Simulation summary

With r2SCAN, we obtain for Pb₅CdSe₃Te₃ in P3m1 ((112̄0) biaxial strain, ε = -1.5%) a cell volume per atom of 30.5 Å³ per atom.

With rev-vdW-DF2, we obtain for MgY2Te4 in R-3m a heat of formation of -1.23 eV atom⁻¹.

Calculations on LiSr₂AuO₄ in P4/mmm ((001) biaxial strain, ε = -1%) with HSEsol yield a calculated minimum vertical band gap of 3.015 eV.

With r2SCAN, we obtain for Ti₃O in R32 a cell volume per atom of 13.6 Å³ per atom. In experiments on Ti3O (P-31c), the volume is 13.72 Å³/atom (diffraction).

Calculations on Mg₂Mn₂S₃Te in Cm (↑↑↓) with MS1 yield a magnetic moment per atom of 0.42 μB/atom.

Calculations on Ni12AlSi3 in P4/mmm with PBEsol yield a cell volume per atom of 10.5 Å³ per atom.

Calculations on Pt₂CoAl₃ in P4/mmm with r2SCAN yield a cell volume per atom of 13.3 Å³ per atom.

Calculations on TiSnPtTe₆ in Cm with HSE06 yield a calculated band gap of 0.29 eV.

With PBEsol+SOC, we obtain for UGeSe in I4/mmm (+1.5% [001] uniaxial strain, lateral dimensions fixed) (remark: doubtful) a magnetic moment per atom of 0.45 μB/atom.

With rev-vdW-DF2, we obtain for Hf₂S₃Se in Pm a heat of formation of -1.63 eV atom⁻¹.

Calculations on wurtzite-stannite MgCu₂SiS₄ with CAM-B3LYP yield a calculated band gap of 6.08 eV. When MgCu2SiS4 (Pmn21) is measured, the band gap is 3.2 eV (powder, UV/Vis/NIR diffuse reflectance).

With HSE06, we obtain for MgHg₂S₂Se in Cmc2₁ a heat of formation of -0.65 eV atom⁻¹.

With rev-vdW-DF2, we obtain for MoTi3S4Se4 in P3m1 (on the lattice of MoSn3S4Se4) a D(E) averaged from about 0.4 eV below to about 0.4 eV above E_F of 0.598 states/eV per atom.

With PBEsol, we obtain for BaMgAl₃ in I4̄m2 a cell volume per atom of 24.4 Å³ per atom.

With PBEsol, we obtain for HfTi₂Cr₂N₅ in R3̄m (remark: not the ground state) a D(E) averaged from about 0.2 eV below to about 0.2 eV above E_F of 0.369 states/eV per atom and a largest local magnetic moment (spin contribution) of 1.869 Bohr magnetons.

Calculations on CuCo₂IO₆ in R3 with BEEF-vdW yield a calculated band gap of 0.00 eV.

Calculations on C₆H₈I₄Hg₂N₂ in P1̄ with r²SCAN+D3(BJ) yield a Hill shear modulus of 4.37 GPa, a Young's modulus (Voigt–Reuss–Hill average) of 11.36 GPa and a ν (Hill average) of 0.298.

With rev-vdW-DF2+SOC, we obtain for ZrPt₂SSe₅ in P3m1 a D(E) averaged from about 0.2 eV below to about 0.2 eV above E_F of 0.162 states/eV per atom.

Calculations on Rb₂ZrClBr₅ in I4mm with SCAN+rVV10 (remark: doubtful) yield an effective mass of electrons of 1.40 m0.

Calculations on tetragonal LaVO4 in I41/amd (+2% uniaxial strain along [100]) with ωB97X yield a calculated band gap of 9.54 eV. Experiment gives unstrained LaVO4 (monoclinic monazite, P21/c) a band gap of 3.5 eV (powder).

Calculations on Fe6IrAl in R-3m with PBEsol yield a magnetic moment per atom of 1.81 μB/atom.

With PBEsol, we obtain for Mn₆ZnSn in Pm (at a pressure of 4 GPa) a D(E) averaged from about 0.2 eV below to about 0.2 eV above E_F of 1.127 states/eV per atom, a DOS spin polarization near E_F of -11.97 % and a largest local magnetic moment (spin contribution) of 2.180 Bohr magnetons.

With PBEsol, we obtain for Fe₅Al₃ in Cmmm (remark: doubtful) an extinction coefficient at 589 nm of 3.569 and an extinction coefficient at 193 nm of 1.973.

Calculations on Ti₂SSeTe₂ in R3m with r2SCAN (remark: doubtful: it includes the strain energy of another functional's geometry) yield a heat of formation of -1.00 eV atom⁻¹.

Calculations on MnAu₂Sn in Fm3̄m (uniaxial [111] strain of +0.75%) with MACE-MPA-0 (machine-learned potential) yield a total energy per atom referenced to zero strain of 0.139 meV atom⁻¹ and a uniaxial stress (tension positive) of 0.305 GPa.

Calculations on Cr₃NbTi₂N₆ in P3m1 with TASK yield a D(E) averaged from about 0.4 eV below to about 0.4 eV above E_F of 0.283 states/eV per atom, a DOS spin polarization near E_F of -10.63 % and a largest local magnetic moment (spin contribution) of 2.932 Bohr magnetons.

Calculations on Co₂Pt₄AuCu in P4mm ((110) biaxial strain, ε = -1.5%) with PET-OMat-S (machine-learned potential) yield a total energy per atom referenced to zero strain of 4.204 meV atom⁻¹ and an average in-plane normal stress (+ tensile, − compressive) of -3.294 GPa.

Calculations on Co₂Cu₃Au₃ in P2/m with MACE-MPA-0 (machine-learned potential) yield a B_0 of 141 GPa.

Calculations on C10H4N2S2 in P-1 (-1% biaxial strain in the (010) plane) with rVV10 yield a hole conductivity effective mass (directional harmonic mean) of 1.751 m0, a total energy per atom referenced to zero strain of 0.169 meV atom⁻¹ and an average in-plane normal stress (+ tensile, − compressive) of -0.223 GPa.

Calculations on Tl₄O₅Te in I4/m with SevenNet-l3i5 (machine-learned potential) yield a cell volume per atom of 20.8 Å³ per atom.

With r2SCAN, we obtain for KBrF₆ in R3̄m (remark: doubtful) an effective mass of electrons of 3.15 m0.

With HSE06, we obtain for Li₂HgBr₄ in Fmm2 a cell volume per atom of 30.3 Å³ per atom.